First-principles data

Formula, Space group, lab value, Functional, Remark, Result
Cu4O3, I41/amd, -, r²SCAN, -, electron effective mass 3.20 electron masses
CaScBi, P4/nmm, -, r2SCAN+rVV10, "metallic, and in good metals electrons carry most of the heat", bulk over shear modulus 1.52; longitudinal sound speed 3.93 km/s; transverse sound speed 2.33 km/s; mean sound speed 2.58 km/s; Debye temperature 251 K; minimum lattice thermal conductivity 0.51 W/(m K)
C4H14Cl2NO8Sm, P21, "volume 10.70 Å³/atom (293 K, diffraction)", r2SCAN+rVV10, -, volume 10.1 Å³ per atom
RbK2VSe4, I-42m, -, r2SCAN+rVV10, -, electron effective mass 1.30 electron masses
Mg2Pt2Sn, Immm, -, r²SCAN, -, shear modulus 35.6 GPa; Young's modulus 96.1 GPa; Poisson ratio 0.35; density 9.89 g/cm³; hydrostatic bulk modulus 96.8 GPa; universal anisotropy index 3.7
Na4NpO4(OH)3·2H2O, P-1, -, r²SCAN, -, magnetic moment 0.00 μB per atom
VPO4, Cc, -, r2SCAN+U, -, effective density of valence states at 300 K 1.3e+20 per cm³; distance to the next valence band of its spin 0.14 eV; distance to the valence top of the other spin 1.53 eV
Sr4Pt3Cu, Pmm2, -, r²SCAN, -, interband ε2 (3 eV) 9.2; interband ε2 (5 eV) 5.2
C10H20MoN2O2, P-1, -, r2SCAN+SOC, -, valence spin splitting 0.00 meV; valence spin splitting coefficient α 0.00 eV Å; conduction spin splitting 0.00 meV; conduction spin splitting coefficient α 0.00 eV Å
K2PbVCl6, P-1, -, r2SCAN+U+rVV10, -, volume 27.7 Å³ per atom
ScTiIrGa, P4mm, -, r²SCAN, -, permittivity at 633 nm (ε1) 5.1; permittivity at 633 nm (ε2) 22
Ba3Ca2Si2N6, C2/c, -, r²SCAN, -, elastic constant (C46) -5.3 GPa